DFT results

Ge2SbScTe5 (P3m1, no. 156), +1% uniaxial strain along [1-100] / rev-vdW-DF2 / unit cell dimension a: 4.244 Å / lattice constant c: 17.01 Å / crystallographic density Dx: 5.985 g/cm³ / mean nearest-neighbour (NN) spacing: 2.929 Å / minimum first-shell coordination distance d_min of Ge: 2.903 Å / maximum first-shell bond length around germanium: 3.109 Å
wurtzite InSb / PBE+D3(BJ) (remark: doubtful) / Voigt–Reuss–Hill shear modulus: 18.07 GPa / Hill Young's modulus EH: 47.35 GPa / elastic constant C11: 66.70 GPa / elastic constant C12: 34.14 GPa / elastic constant C13: 22.10 GPa / elastic constant C33: 83.80 GPa [experiment: InSb (F-43m): shear modulus 22.1 GPa (isotropic average of measured elastic constants); InSb (zincblende, F-43m): Young's modulus 61.9 GPa (isotropic polycrystal average)]
MoSO6 (Pmn21) / HSE (remark: doubtful: the gap is so narrow that the bands may be crossed or inverted) / computed min. direct gap: 0.563 eV
Ti3NbCo8 (P-4m2, no. 115), -2% uniaxial strain along [110] / PET-OMat-S (machine-learned potential) / E(ε) − E(0): 3.327 meV per atom / uniaxial stress σ (positive in tension): -4.371 GPa
Ti2CO (P-6m2, no. 187) / PBEsol+U / computed band gap: 0.0 eV
Sn4Ge3Si5 (Cm, no. 8), +1% biaxial strain in the (100) plane / GGA-PBEsol / atomic volume: 27 Å^3/atom
Cu2InGaO4 (P-3m1, no. 164), on the lattice of Cu2InAlO4 / MACE-MPA-0 (machine-learned potential) / Voigt–Reuss–Hill shear modulus: 37.16 GPa / Hill Young's modulus EH: 102.8 GPa / elastic constant C11: 184.6 GPa / elastic constant C12: 91.56 GPa / elastic constant C13: 114.3 GPa / elastic constant C33: 404.8 GPa
Fe3SO6 (R3, no. 146), at 15 GPa / HSEsol / computed band gap: 0.0 eV
Co2PtSi6 (I4/mmm, no. 139) / SevenNet-0 (machine-learned potential) / bulk elastic modulus: 138 GPa
antifluorite K2Se (Fm-3m), +3% biaxial strain in the (001) plane / DFT-LDA / E(ε) − E(0): 7.095 meV per atom / average in-plane stress (σxx + σyy)/2 (tensile > 0): 1.069 GPa
TiVMoN3 (P3m1, no. 156) / GGA-PBE / DOS within ~0.2 eV of EF: 0.507 states/eV per atom
PtSb2 (P-3m1) / r²SCAN / DOS within ~0.4 eV of EF: 0.481 states/eV per atom
K2CaNI (P4/mmm, no. 123) / GGA-PBE / lowest zone-centre optic mode frequency (negative when imaginary): -71.09 cm-1
LaKO2 (P6_3/mmc, no. 194) / GGA-PBEsol / computed min. direct gap: 1.413 eV
CV2 (P-3m1, no. 164) / GGA-PBE / DOS within ~0.2 eV of EF: 0.535 states/eV per atom / ⟨vF⟩: 2.110 10⁵ m/s
CaCeCuO4 (Aem2, no. 39), -0.5% biaxial strain in the (001) plane / MACE-MPA-0 (machine-learned potential) / atomic volume: 13 Å^3/atom
CdMnS2 (C2/m), +1% biaxial strain in the (001) plane / GGA-PBE / largest atomic spin magnetic moment: 4.249 μB / E(ε) − E(0): 1.427 meV per atom / average in-plane stress (σxx + σyy)/2 (tensile > 0): 1.262 GPa
MnFePtNi5 (P4/mmm, no. 123) / MACE-MPA-0 (machine-learned potential) / Voigt–Reuss–Hill shear modulus: 99.94 GPa / Hill Young's modulus EH: 256.2 GPa / elastic constant C11: 281.1 GPa / elastic constant C12: 153.1 GPa / elastic constant C13: 151.3 GPa / elastic constant C33: 287.2 GPa
Pt6ZnSn (P4/mmm, no. 123), -2.4% uniaxial strain along [001] / GGA-PBE / atomic volume: 16 Å^3/atom
MgZn5O6 (P3m1, no. 156), +3% biaxial strain in the (10-10) plane / PET-OMAD-S (machine-learned potential) / E(ε) − E(0): 11.97 meV per atom / average in-plane stress (σxx + σyy)/2 (tensile > 0): 5.372 GPa
PbSiAs2 (R3m, no. 160), at 6 GPa / DFT-LDA / atomic volume: 22 Å^3/atom
ZrNbTi2Si4 (Cmmm, no. 65) / GGA-PBEsol / DOS within ~0.2 eV of EF: 0.575 states/eV per atom
Zr3Mn3Sn2 (P-6m2, no. 187) / MACE-MPA-0 (machine-learned potential) / lowest zone-centre optic mode frequency (negative when imaginary): 24.31 cm-1
GeSi5N8 (R-3m, no. 166) / PET-OMat-S (machine-learned potential) / atomic volume: 9 Å^3/atom